Computed values

Formula  Symmetry  System  Theory  Remark  Result  lab value
rhombohedral Al$_2$Ga$_3$InN$_6$  R3, No. 146  +3% biaxial strain parallel to (0001)  PET-OMAD-S (machine-learned potential)  -  strain energy 23.67 meV/atom; mean in-plane stress σ$_∥$ (positive = tensile) 10.26 GPa  -
epsilon-HFeO$_2$  Pmn2$_1$, No. 31  -  DFT-r2SCAN  -  cell parameter a 3.019 angstrom; lattice parameter b 4.460 angstrom; lattice constant c 5.007 angstrom; theoretical density 4.376 g/cc; mean NN distance 1.403 angstrom  a = 2.994, b = 4.432, c = 4.937 Å (diffraction, on the paper's own axes); HFeO2 (α, goethite, Pnma): density = 4.26 g/cm³
tetragonal ordered W$_{0.5}$Mo$_{0.5}$S$_3$  P4mm, No. 99  -  DFT-PBE  -  cell volume per atom 33 Å³ per atom  -
wurtzite InN  -  -  revPBE  -  cell volume per atom 16 Å³ per atom  volume = 15.39 Å³/atom (diffraction)
CdSnO2  P4/nmm  -  PBE+D3(BJ)  -  ΔE$_f$ -1.0 eV per atom  -
orthorhombic Sn$_8$CuPd  C222, No. 21  -  r2SCAN+rVV10  -  N(E) within ~0.2 eV of E$_F$ 0.381 states/eV per atom  -
fcc In  -  -  DFT-PBE  -  cell volume per atom 27 Å³ per atom  In (I4/mmm): volume = 25.49 Å³/atom (diffraction)
monoclinic Y$_4$S$_5$O  Cm, No. 8  -  MACE-MPA-0+D3(BJ) (machine-learned potential)  -  softest optical mode frequency at q = 0 (negative if unstable) 72.00 cm⁻¹  -
trigonal ScYLa$_2$O$_6$  P3m1, No. 156  -  DFT-PBE  -  calculated bandgap 3.5 eV  -
FeGa4  Im-3m  -  MS2  doubtful  ΔE$_f$ -0.1 eV per atom  -
hexagonal PdMg$_2$  P6$_2$22, No. 180  -  MACE-MPA-0 (machine-learned potential)  -  Voigt–Reuss–Hill shear modulus 24.66 GPa; Young's modulus (Voigt–Reuss–Hill average) 65.64 GPa; elastic stiffness constant C$_{11}$ 106.3 GPa; elastic stiffness constant C$_{12}$ 46.75 GPa; elastic stiffness constant C$_{13}$ 38.76 GPa; elastic stiffness constant C$_{33}$ 120.6 GPa  -
rhombohedral PbAs$_2$S$_2$Te$_2$  R-3m, No. 166  -  rVV10  -  elastic stiffness constant C$_{13}$ 25.47 GPa; elastic stiffness constant C$_{33}$ 47.06 GPa; elastic stiffness constant C$_{44}$ 22.02 GPa; Poisson's ratio (Voigt–Reuss–Hill average) 0.257; longitudinal sound speed in the polycrystalline material 3.467 km/s; polycrystalline shear wave velocity 1.984 km/s  -
tetragonal ZnCu$_3$PdV$_3$  P4mm, No. 99  -  PET-MAD-S 1.6 (machine-learned potential)  -  cell volume per atom 13 Å³ per atom  -
hexagonal MgPbSSe  P6$_3$mc, No. 186  -  rev-vdW-DF2  -  cell volume per atom 27 Å³ per atom  -
hexagonal AgBC  P6$_3$/mmc, No. 194  -  SCAN  -  N(E) within ~0.2 eV of E$_F$ 0.132 states/eV per atom  -
Mg3ZnO4  Pm-3m  -  DFT-r2SCAN  -  energy per atom referenced to the P3m1 structure -78.33 meV/atom  -
hexagonal GaTiP  P-62m, No. 189  -  MACE-MPA-0 (machine-learned potential)  -  softest optical mode frequency at q = 0 (negative if unstable) 70.47 cm⁻¹  -
orthorhombic BrF$_3$  Cmc2$_1$, No. 36  -  SCAN  -  direction-averaged hole mass m$_h$ (harmonic mean) 1.946 m0  -
cubic Sn$_2$Au  Fm-3m, No. 225  -  rSCAN  -  cell volume per atom 25 Å³ per atom  Sn2Au (Pbca): volume = 23.72 Å³/atom (diffraction)
NaCl-type BaSe  -  +0.75% biaxial strain parallel to (001)  DFT-PBE  -  cell volume per atom 37 Å³ per atom  unstrained BaSe (Fm-3m): volume = 35.94 Å³/atom (diffraction)
MnCoNi2  Pmmm  -  SevenNet-l3i5 (machine-learned potential)  -  Voigt–Reuss–Hill shear modulus 82.11 GPa; Young's modulus (Voigt–Reuss–Hill average) 210.6 GPa  -
8H-ZnS  P63mc  -1% biaxial strain in the (10-10) plane  DFT-PBE  -  lattice constant c 24.89 angstrom; theoretical density 4.068 g/cc; mean NN distance 2.343 angstrom; shortest center-to-vertex distance in the S coordination polyhedron 2.342 angstrom; longest S–neighbour distance in the first coordination sphere 2.353 angstrom; strain along the (10-10) plane normal 0.801 %  unstrained ZnS (8H, P63mc): a = 3.82, c = 24.96 Å; unstrained ZnS (phase not stated): density = 4.079 g/cm³ (300 K)
tetragonal MgAlCH  P4/mmm, No. 123  -0.75% axial strain in the [110] direction  PBE+D3  -  N(E) within ~0.2 eV of E$_F$ 0.104 states/eV per atom; strain energy 0.308 meV/atom; stress along the uniaxial loading direction (positive for tension) -1.170 GPa  -
tetragonal TiCu$_2$Cs$_2$Se$_4$  P4$_2$/mcm, No. 132  -1% biaxial strain parallel to (001)  DFT-PBEsol  -  strain energy 1.239 meV/atom; mean in-plane stress σ$_∥$ (positive = tensile) -0.658 GPa  -
hexagonal ordered W$_{0.8}$Mo$_{0.2}$N  P-6m2, No. 187  +2% biaxial strain parallel to (0001)  DFT (LDA)  -  N(E) within ~0.2 eV of E$_F$ 0.558 states/eV per atom  -
VS$_2$  -  free-standing 2D crystal  DFT-r2SCAN  -  E$_{vac}$ − E$_F$ 5.6 eV  -
Mg2CdZn2S5  R3m  -  DFT-PBEsol  -  cell volume per atom 22 Å³ per atom  -
hexagonal ordered Sn$_{0.25}$Ge$_{0.75}$  P6$_3$mc, No. 186  -1.5% axial strain in the [0001] direction  DFT (LDA)  -  cell volume per atom 25 Å³ per atom  -
β-CdAu  -  -  DFT (LDA)  -  N(E) within ~0.2 eV of E$_F$ 0.232 states/eV per atom; average electron speed at the Fermi level 15.58 10⁵ m/s  -
trigonal Cd$_3$Mg$_3$SeTe$_5$  P3m1, No. 156  (10-10) biaxial strain, ε$_∥$ = +3.6%, ε$_⊥$ = 0  DFT-r2SCAN  -  direction-averaged hole mass m$_h$ (harmonic mean) 0.363 m0; strain energy 22.23 meV/atom; mean in-plane stress σ$_∥$ (positive = tensile) 2.856 GPa  -
Si3C  R3m  -  Tersoff (force field)  -  cell volume per atom 14 Å³ per atom  -
tetragonal InLiSe$_2$  P-4m2, No. 115  -  WC  -  softest optical mode frequency at q = 0 (negative if unstable) 56.93 cm⁻¹  -